First-principles data

When monoclinic PtGeNi$_{2}$Si$_{4}$ (P2/m) is calculated with SevenNet-l3i5 (machine-learned potential) (remark: without LO-TO splitting), the highest Γ-point phonon frequency is 386 cm-1. When CuBiPCl (P3m1) is calculated with DFT (LDA), the average electron effective mass is 0.39 m0. When a sheet of NiBr2 is calculated with DFT-PBEsol, the computed band-gap energy is 0.58 eV. When orthorhombic CuGaO$_{2}$ (Cmc2$_{1}$) (+1.6% [001] uniaxial strain) is calculated with rev-vdW-DF2, the E(ε) − E(0) is 0.659 meV atom⁻¹ and the uniaxial tensile stress (negative in compression) is 1.037 GPa. We ran DFT-PBEsol on a two-dimensional structure of ZrMoSe$_{2}$Te$_{2}$ and found that its formation enthalpy is -0.62 eV/atom. When trigonal Al$_{3}$AsSb$_{2}$ (P3m1) (-1% biaxial strain parallel to (10$\bar{1}$0)) is calculated with PBE0@PBE, the computed band-gap energy is 1.70 eV. We ran PET-OMat-S (machine-learned potential) on trigonal Te (P3121) and found that its volume per atom is 35.2 Å^3/atom. As measured, it has a volume of 33.99 Å³/atom (diffraction). We ran DFT-PBE on orthorhombic BaPbHf$_{2}$O$_{6}$ (Amm2) (remark: without LO-TO splitting) and found that its highest Γ-point phonon frequency is 717 cm-1. When tetragonal ZnAl$_{7}$ (P4/mmm) is calculated with WC, the DOS within ~0.2 eV of E$_{F}$ is 0.381 states/eV per atom. When T-phase BiFeO$_{3}$ is calculated with rev-vdW-DF2, the lattice parameter along the a axis is 3.715 Å, the c-axis length is 4.749 Å, the density ρ is 7.926 g/cc, the mean NN distance is 1.995 Å, the shortest Fe–X distance (X in the first shell) is 1.854 Å and the longest Fe bond length in the first coordination shell is 1.969 Å. In experiments on BiFeO3 (R3c), the density is 8.4 g/cm³. We ran DFT-PBE on BaAgTeF (P4/nmm) and found that its computed direct band gap is 1.695 eV. When MgHfO3 (P4mm) (on the lattice of MgTiO3) is calculated with mBJ (remark: doubtful), the hole conductivity effective mass (directional harmonic mean) is 1.701 m0. We ran PBE+D3(BJ) on ε-InSe and found that its volume per atom is 29.0 Å^3/atom. We ran DFT-PBEsol on monoclinic MgSiO$_{3}$ (C2/m) (-1% biaxial strain parallel to (001)) and found that its E(ε) − E(0) is 1.825 meV atom⁻¹ and its average in-plane stress (σ$_{xx}$ + σ$_{yy}$)/2 (tensile > 0) is -2.981 GPa. When orthorhombic AlGa$_{2}$PAs$_{2}$ (Imm2) is calculated with DFT-PBEsol, the hole conductivity effective mass (directional harmonic mean) is 0.173 m0, the G$_{Hill}$ is 44.55 GPa, the Young's modulus E in the Hill approximation is 111.7 GPa, the Hill-averaged Poisson ratio is 0.254 and the empirically predicted hardness H$_{V}$ is 6.727 GPa. When tetragonal RuRhAl (I4mm) (lattice fixed to that of RuCuAl) is calculated with LAK, the DOS within ~0.2 eV of E$_{F}$ is 1.187 states/eV per atom and the average Fermi velocity is 2.616 10⁵ m/s. We ran DFT-PBEsol on La2NiSiO6 (P4/mmm) (remark: not the ground state) and found that its volume per atom is 10.8 Å^3/atom. When HgZnTe2 (R3m) (+2% biaxial strain in the (11-20) plane) is calculated with Stillinger-Weber (force field), the volume per atom is 31.5 Å^3/atom. When monoclinic Ti$_{2}$PdNiSi$_{4}$ (Pm) (+2.4% [001] uniaxial strain) is calculated with DFT-PBE, the computed band-gap energy is 0.00 eV. We ran DFT-PBEsol on tetragonal LiMg$_{14}$MnO$_{16}$ (P4/mmm) and found that its DOS within ~0.4 eV of E$_{F}$ is 0.056 states/eV per atom, its spin polarization around the Fermi energy is 88.72 % and its highest spin magnetic moment among all atomic sites is 3.617 Bohr magnetons. We ran PET-MAD-S 1.6 (machine-learned potential) on beta-SiC and found that its energy relative to the R3m phase is -3.23 meV atom⁻¹. When trigonal MgHg$_{3}$Zn$_{2}$Te$_{6}$ (P3m1) is calculated with DFT-PBEsol, the density ρ is 6.543 g/cc, the mean NN distance is 2.732 Å, the lattice parameter along the a axis is 4.484 Å, the c-axis length is 22.19 Å and the mean distance d$_{avg}$ of the 4 nearest atoms from the Hg site is 2.796 Å. We ran SevenNet-0 (machine-learned potential) on tetragonal Fe$_{13}$Co$_{3}$ (P4/mmm) (+3% biaxial strain parallel to (001)) and found that its E(ε) − E(0) is 9.192 meV atom⁻¹ and its average in-plane stress (σ$_{xx}$ + σ$_{yy}$)/2 (tensile > 0) is 4.961 GPa. When orthorhombic NaLaZr$_{2}$O$_{6}$ (Imm2) (+2% [010] uniaxial strain) is calculated with HSE06@PBE, the computed band-gap energy is 5.73 eV.